Calculated properties

When TiMoCo4 in F-43m, no. 216 (ε = +1.5% along [111], all other strain components zero) is calculated with DFT-PBEsol, the computed VBM–CBM gap is 0.00 eV. We ran DFT (r2SCAN) on Bi2Os2O7 in Fd-3m, no. 227 (remark: doubtful) and found that its minimum first-shell coordination distance d_min of Os is 2.005 Å and its distance from Os to its farthest first-shell neighbor is 2.005 Å. When B2 TiCu is calculated with DFT-PBE (remark: doubtful: it includes the strain energy of another functional's geometry), the relative total energy (P-6m2 phase taken as zero) is -165.6 meV/atom. When InSb4AlN6 in P3m1 (on the lattice of InGa4AlN6) is calculated with DFT (r2SCAN), the computed VBM–CBM gap is 0.00 eV. We ran GLLB-SC on InGaAlP3 in Cm (+1% uniaxial strain along [010], other dimensions held) and found that its computed VBM–CBM gap is 2.68 eV. When Li2GeMoO6 in R-3, no. 148 (+4.5% shear deformation between [11-20] and [1-100]) is calculated with DFT-PBEsol, the nearest-neighbor distance averaged over all atoms is 1.899 Å, the minimum first-shell coordination distance d_min of O is 1.868 Å and the distance from O to its farthest first-shell neighbor is 1.992 Å. We ran MACE-MPA-0 (machine-learned potential) on Mg3Hf2O7 in Cmc2_1, no. 36 (+4.5% biaxial strain in (001), no Poisson relaxation) and found that its strain-induced change in total energy is 48.98 meV/atom and its average in-plane stress (tensile positive) is 13.89 GPa. We ran DFT-PBEsol on a nanosheet of CuCl and found that its E_vac − E_VBM is 5.65 eV. When Pb7S4Se3 in R-3m, no. 166 (R-3m-ordered, unlike-pair fraction 14%) is calculated with SCAN (remark: doubtful: it includes the strain energy of another functional's geometry), the configurational energy relative to the ordered R-3m structure containing 29% unlike pairs is -0.210 meV/atom. We ran MACE-MPA-0 (machine-learned potential) on CdZnSSe in Pmm2, no. 25 and found that its shear modulus (VRH average) is 19.63 GPa, its VRH Young's modulus is 52.31 GPa, its VRH Poisson's ratio is 0.333, its longitudinal acoustic velocity (polycrystalline average) is 4.027 km/s, its isotropic aggregate VS is 2.017 km/s and its Debye characteristic temperature from elastic data is 230.8 K. We ran DFT-PBEsol on MoWNi in P3m1, no. 156 and found that its basal-plane resistivity scaling figure of merit (ρ0λ) is 6.001 10⁻¹⁶ Ω m² and its ρ0λ along c is 17.01 10⁻¹⁶ Ω m². When WMoSe4 in P-6m2 is calculated with GW (G0W0 from PBE), the computed VBM–CBM gap is 1.17 eV. Measurements on Mo0.5W0.5Se2 (monolayer, P63/mmc) find an optical gap of 1.57 eV (monolayer, 300 K, photoluminescence).